Simulation summary

r2SCAN+D3(BJ) run on orthorhombic In2GaAs2Sb [Imm2] finished: calculated minimum direct energy gap = 0.158 eV
r²SCAN run on Ti3O2 [R-3c], (10-11) surface, 4.2 Å film (remark: doubtful: it includes the strain energy of another functional's geometry) finished: surface energy per unit area = 1.81 J m-2
PBE0+D3(BJ)-ATM run on rhombohedral In5P4As(11-20) surface [R3m], film thickness 8.5 Å finished: calculated minimum direct energy gap = 2.396 eV
GGA-PBE run on HfTiO4 [P2/c], (001) surface, 7.6 Å film finished: E_vac − E_CBM = 3.72 eV
PBE+D3(BJ) run on SnGe2 [C2/m], (100) surface, 18.9 Å film, hydrogen-capped finished: E_vac − E_CBM = 4.28 eV
PBEsol+D3 run on hexagonal GaTe [P63/mmc], sheet, 3 layers finished: E_vac − E_CBM = 4.21 eV
r²SCAN run on rhombohedral TaNbCN [R3m], neutral N vacancy, relative to the pure elements, supercell of 28 atoms finished: E_form = 1.72 eV
LDA run on trigonal NbBiCl [P3m1] (remark: doubtful: it includes the strain energy of another functional's geometry) finished: formation energy = -0.58 eV atom⁻¹
GGA-PBEsol run on Cu, (001) surface slab, thickness of about 7 Å, with substitution of the outermost Cu by Co finished: mean density of states in a window of roughly ±0.2 eV centred on E_F = 1.214 states/eV per atom, near-E_F spin polarization = -74.13 %, largest local magnetic moment (spin contribution) = 1.853 μB
LDA run on monoclinic TaNbMo2As8 [Cm] (remark: doubtful: it includes the strain energy of another functional's geometry) finished: formation energy = -0.43 eV atom⁻¹
MACE-MPA-0 (machine-learned potential) run on tetragonal PtBi2(100) surface [I4/mmm], film thickness 8.5 Å finished: surface energy per unit area = 0.47 J m-2
r²SCAN run on cubic NaPd3O4 [Pm-3n] finished: mean density of states in a window of roughly ±0.4 eV centred on E_F = 0.389 states/eV per atom
GGA-PBEsol run on rutile GeO2, Al-on-Ge substitution, 1 in every 8 substituted finished: calculated largest E_g near the Fermi energy = 2.016 eV, calculated HOMO-LUMO gap = 0.000 eV; vs experimental value: undoped GeO2 (rutile, P42/mnm): band gap 4.68 eV (10 K, optical absorption)
r²SCAN run on SnPt2S2Se4 [C2] (remark: doubtful: it includes the strain energy of another functional's geometry) finished: formation energy = -0.48 eV atom⁻¹
LDA run on monoclinic Ir3Rh(010) surface [C2/m], film thickness 4.1 Å finished: mean density of states in a window of roughly ±0.2 eV centred on E_F = 1.730 states/eV per atom
HSE run on Pb3GeI8, 2D slab finished: calculated E_gap = 3.06 eV